Cd3Zn2S2Te3 [R3m], (11-20) surface, 8.5 Å film
functional: HSE06 hybrid DFT
E_vac − E_VBM: 6.0 eV

Ta2BSe2, S substitutional on Se (S_Se) in a sheet, 1 out of 14
functional: HSE06 hybrid DFT
N(E) within ~0.4 eV of E_F: 0.262 states/eV per atom

TbB12(001) surface [Fm-3m], 7.4 Å slab
functional: DFT (PBEsol)
surface energy: 4.0 J m-2

Ag2TeI6 [R-3]
functional: r2SCAN+D3(BJ)
electron effective mass: 1.55 mₑ

Pt5In, (010) film, about 12 Å thick, with Ni for the outermost Pt
functional: r2SCAN meta-GGA
computed E_g: 0.0 eV

IrRaNaH6(110) surface [F-43m], 11.2 Å slab
functional: r2SCAN+rVV10+SOC
EA: 1.2 eV

Ga2Te5 [I4/m], Co substituting for Te (4-fold site), 1 in 20
functional: DD-r2SCANH
computed maximum gap around the Fermi energy: 1.220 eV
computed E_gap (HOMO-LUMO): 1.220 eV
cell spin magnetic moment: 1 Bohr magnetons
maximum local spin moment: 1.407 Bohr magnetons
expt.: Ga2Te5 (I4/m): smallest direct gap = 1.36 eV (film, optical absorption corrected for scattering)

Sn4CdTe5 [I4/mmm]
functional: r2SCAN+SOC
remark: doubtful: it includes the strain energy of another functional's geometry
E_form: -0.3 eV atom⁻¹

Zr4NiGa [I422], (100) surface, 6.7 Å film
functional: HSE06 hybrid DFT
work function Φ: 3.2 eV

TiSn3S6Se2 [R-3m], neutral S vacancy, 24-atom cell
functional: HSE06 hybrid DFT
computed maximum gap around the Fermi energy: 0.473 eV
computed E_gap (HOMO-LUMO): 0.473 eV

Cu9Ca2Sr [C2/m], Ag substitutional on Cu (Ag_Cu) (site 2 of 3), 1 out of 27
functional: DFT (PBEsol)
substitutional energy: 0.0 eV

RhMgSr2O6(100) surface [I4/m], 8.3 Å slab
functional: HSE06 hybrid DFT
remark: not the ground state
magnetic moment: 0.3 Bohr magnetons per atom

Hf5Te4 [I4/m]
functional: MVS
N(E) within ~0.4 eV of E_F: 0.548 states/eV per atom

ordered Mg0.5Cd0.5S0.5Se0.5 [Pmn21]
functional: HSE06 hybrid DFT
lattice parameter a: 4.178 angstrom
cell length b: 7.284 angstrom
c-axis length: 6.760 angstrom
crystal density: 3.999 g/cm^3
mean nearest-neighbour (NN) spacing: 2.521 angstrom
smallest interatomic separation: 2.477 angstrom

Sn2Ru [I4/mcm], Mn substitutional on Ru (Mn_Ru), 1 out of 8
functional: r2SCAN+rVV10
substitutional energy: -0.2 eV

Li4HF3 [Pm-3m], O substitutional on F (O_F), 1 out of 12
functional: r2SCAN meta-GGA
cell spin magnetic moment: 1 Bohr magnetons
maximum local spin moment: 0.586 Bohr magnetons